Q: What does SevenNet-0 (machine-learned potential) give for CaAl2Si2 (P-3m1) (remark: without LO-TO splitting)?
A: The top zone-centre optical mode is 345 cm-1.

Q: What does DFT (LDA) give for elpasolite Cs2LiYCl6 (Fm-3m) (at 6 GPa) (remark: without LO-TO splitting)?
A: The top zone-centre optical mode is 380 cm-1.

Task: estimate the PET-OMat-S (machine-learned potential) result for In4Ga3P6As (Cm) (remark: without LO-TO splitting).
Answer: top zone-centre optical mode 343 cm-1

In the lab, unstrained SiS2 (bulk chain structure of edge-sharing tetrahedra, Ibam) shows a highest zone-centre phonon of 630 cm⁻¹ (Raman).
Q: What does PBE+D3(BJ) give for tetragonal SiS2 ((001) plane strained biaxially by +0.75%) (remark: without LO-TO splitting)?
A: The top zone-centre optical mode is 549 cm-1.

Q: What does GFN1-xTB (tight binding) give for ordered AlAs0.5P0.5 (P-4m2) (remark: without LO-TO splitting)?
A: The top zone-centre optical mode is 389 cm-1.

Task: estimate the revPBE+D3(BJ) result for AuCuSn2 (P-3m1) (remark: without LO-TO splitting).
Answer: top zone-centre optical mode 236 cm-1

Q: What does DFT-PBEsol give for a sheet of SnSe (remark: without LO-TO splitting)?
A: The top zone-centre optical mode is 199 cm-1.

Q: What does optB88-vdW give for TiSnSe4 (P2/m) (remark: without LO-TO splitting)?
A: The top zone-centre optical mode is 253 cm-1.

Task: estimate the DFT-PBEsol result for Cd2SSe (P-4m2) (+3% biaxial strain in the (001) plane) (remark: without LO-TO splitting).
Answer: top zone-centre optical mode 249 cm-1

Q: What does PET-OMat-S (machine-learned potential) give for RuNiSi4 (R-3m) (remark: without LO-TO splitting)?
A: The top zone-centre optical mode is 344 cm-1.

Task: estimate the PET-OMat-S (machine-learned potential) result for GeBiSbTe4 (I-4m2) (remark: without LO-TO splitting).
Answer: top zone-centre optical mode 108 cm-1

Q: What does PET-OMat-S (machine-learned potential) give for Al4As3Sb (Amm2) (remark: without LO-TO splitting)?
A: The top zone-centre optical mode is 364 cm-1.

Task: estimate the EAM (force field) result for tetrataenite (NiFe) ((001) plane strained biaxially by -2%) (remark: without LO-TO splitting).
Answer: top zone-centre optical mode 497 cm-1

Q: What does DFT-r2SCAN give for SnSi5 (P3m1) (remark: without LO-TO splitting)?
A: The top zone-centre optical mode is 494 cm-1.

Q: What does DFT-r2SCAN give for Ti3Sn (Fm-3m) (remark: without LO-TO splitting)?
A: The top zone-centre optical mode is 250 cm-1.

Q: What does MACE-MPA-0+D3(BJ) (machine-learned potential) give for ordered Cd0.8Hg0.2Te (Cm) (remark: without LO-TO splitting)?
A: The top zone-centre optical mode is 148 cm-1.